When CdIn2S4 in Fd-3m is calculated with r2SCAN meta-GGA, the calculated Eg is 1.8 eV. Experiment gives it a band gap of 2.3 eV (spinel).
When CaIrO3-type MgSiO3 is calculated with r2SCAN meta-GGA, the calculated Eg is 6.0 eV. As measured, MgSiO3 (enstatite, Pbca) has a band gap of 8.8 eV (300 K, normal-incidence specular reflectance).
When GeB2O3F2 in #157 is calculated with r²SCAN+rVV10, the calculated Eg is 5.7 eV.
When BaCu(CO3)F2 in Pbcm is calculated with r2SCAN meta-GGA, the calculated Eg is 1.2 eV.
When GdTe3 in Cmcm is calculated with r²SCAN+rVV10, the calculated Eg is 0.0 eV.
We ran r²SCAN+rVV10 on Sr5P8 in C2/m and found that its calculated Eg is 1.4 eV.
We ran r²SCAN+rVV10 on Rb3Sc2Cl9 in R-3c and found that its calculated Eg is 4.2 eV.
When alpha-Na3PS4 is calculated with r2SCAN meta-GGA, the calculated Eg is 2.7 eV. Measurements on it find a band gap of 4.05 eV (powder, UV-vis diffuse reflectance).
We ran r2SCAN meta-GGA on BaCaO2 in Pnma and found that its calculated Eg is 3.3 eV.
We ran r2SCAN meta-GGA on CaMgP2O7 in P-1 and found that its calculated Eg is 6.1 eV.
When NaCl-type ThP is calculated with r2SCAN meta-GGA, the calculated Eg is 0.0 eV. In the lab, it shows a band gap of 0 eV (rocksalt, metallic, no gap).
When BiAl2S4 in #126 is calculated with r2SCAN meta-GGA, the calculated Eg is 3.0 eV.
We ran r²SCAN+rVV10 on Sr5Sn2As6 in #55 and found that its calculated Eg is 0.4 eV.
We ran r2SCAN meta-GGA on Na2AuAs in #63 and found that its calculated Eg is 0.6 eV.
When Ag2NiF4 in #55 is calculated with r²SCAN+U, the calculated Eg is 1.4 eV.
We ran r2SCAN meta-GGA on Li4NCl in R-3m and found that its calculated Eg is 2.3 eV.